Simulation summary

DFT-r2SCAN run on monoclinic Sc₃AlO₆ [#12], neutral Sc monovacancy (V_Sc) (6-fold site), 40-atom host supercell finished: total spin magnetic moment of the cell = 3 μ_B, maximum local spin moment = 0.648 μ_B
DFT-r2SCAN run on tetragonal Y₂Pt₄CuGe₃ [#115], neutral Pt monovacancy (V_Pt) (site 2 of 3), 30-atom host supercell finished: mean radial displacement of the defect's first coordination shell (positive outward) = -0.204 Å, maximum host-atom displacement Δr_max = 0.210 Å
DFT-HSE06 run on monoclinic ZrO2 [P21/c] finished: computed max. energy gap near E_F = 5.288 eV, computed E_LUMO − E_HOMO = 5.288 eV [measured: band gap = 5.5 eV]
DFT-PBEsol run on tetragonal BaAuZn₂Si [#107] finished: elastic tensor component C33 = 104.0 GPa, elastic tensor component C44 = 43.69 GPa, ν_H = 0.295, longitudinal acoustic velocity (polycrystalline average) = 3.891 km/s, aggregate shear-wave velocity V_S = 2.100 km/s, Debye temperature from elastic constants = 254.1 K
r2SCAN+rVV10 run on hexagonal WMoSe₄ [#187], neutral Mo self-interstitial (Moᵢ), 24-atom host supercell (remark: doubtful: the moment doesn't fit the electron count, so bands are partly filled on this k-mesh) finished: total spin magnetic moment of the cell = 0.868 μ_B, maximum local spin moment = 0.481 μ_B
DFT-r2SCAN run on (010) monoclinic Ba₂CN₂Br₂ surface [#12], 4.6-Å-thick slab finished: γ_surf = 0.33 J/m2
rMS-RPBEl run on (110) cubic MgPdAuZn surface [#216], 13.3-Å-thick slab (remark: doubtful: it includes the strain energy of another functional's geometry) finished: γ_surf = 1.00 J/m2
SCAN+rVV10 run on Cu2BiO4 [C2/c] finished: D(E) averaged from about 0.4 eV below to about 0.4 eV above E_F = 0.285 states/eV per atom, spin polarization near the Fermi level = 70.37 %, maximum local spin moment = 0.352 μ_B